First-principles data

crystal  symmetry  method  volume [Å³ per atom]  experiment
hexagonal Zr3Rh2IrSn3  P-62c, no. 190  DFT (r2SCAN)  19  -
monoclinic CsRb2InF6  C2/c, no. 15  DFT (r2SCAN)  22  -
MgBe2O3  Cmc21  r2SCAN0  8  -
HoVRu5Ge2  P4/mmm  DFT-PBE  16  -
tetragonal Y2Au2InBi  I-42d, no. 122  DFT-PBE  26  -
hexagonal ThAgIn  P6_3mc, no. 186  DFT-PBE  27  -
tetragonal K3PdH5  P4/mbm, no. 127  DFT (r2SCAN)  17  volume 17.83 Å³/atom (diffraction)
Ti3Co7B2  R-3m  DFT-PBE  11  -
hexagonal GdGaAl  P6_3/mmc, no. 194  DFT (r2SCAN)  22  -
BaZrF6  Fm-3m  DFT (r2SCAN)  25  BaZrF6 (Cmme): volume 15.02 Å³/atom (293 K, diffraction)
rhombohedral Cu3ScS3  R-3, no. 148  DFT (r2SCAN)  16  -
orthorhombic Ag2CaTiO4  Pnnm, no. 58  DFT-PBE  14  -
TlCu2IBr2  Cmcm  DFT (r2SCAN)  29  -
ZrVCrGa  F-43m  r2SCAN+rVV10  16  -
CeMnO3 perovskite  Pnma, no. 62  r2SCAN+U  12  -
orthorhombic LaCuGa  Pnma, no. 62  DFT (r2SCAN)  21  -
SnVO(PO4)  P-1  DFT (r2SCAN)  13  -
orthorhombic AgInSnS4  Imma, no. 74  r2SCAN+rVV10  22  -
hexagonal FeTa2Se6  P6_3/mcm, no. 193  r2SCAN+rVV10  21  -
cubic BeCo2S4  Fd-3m, no. 227  DFT-PBE  15  -
GdBiF6  Pmc21  DFT (r2SCAN)  13  -
monoclinic Li7N2F  Cm, no. 8  hybrid DFT (HSE06)  9  -
FeNi2Si2  P-3m1  DFT (r2SCAN)  12  -
triclinic Mg5Ni3Sb  P1, no. 1  DFT (r2SCAN)  17  -
tetragonal YCu2Ge2  I4/mmm, no. 139  DFT (r2SCAN)  17  -
beta-LiGaO2  -  DFT (r2SCAN)  11  volume 10.75 Å³/atom (diffraction)
rhombohedral PbAl2O(BO3)2  R32, no. 155  hybrid DFT (HSE06)  14  -
RbCo(CN)2  Amm2  DFT (r2SCAN)  17  -
orthorhombic GeS  Pnma, no. 62  rev-vdW-DF2  21  volume 20.48 Å³/atom (diffraction)
monoclinic RbAu2Se2  C2/m, no. 12  r2SCAN+rVV10  28  -
tetragonal Mn7SiO12  P4_2/nmc, no. 137  r2SCAN+U  11  Mn7SiO12 (I41/acd): volume 10.38 Å³/atom (diffraction)
EuIrGe2  Cmcm  DFT (r2SCAN)  21  -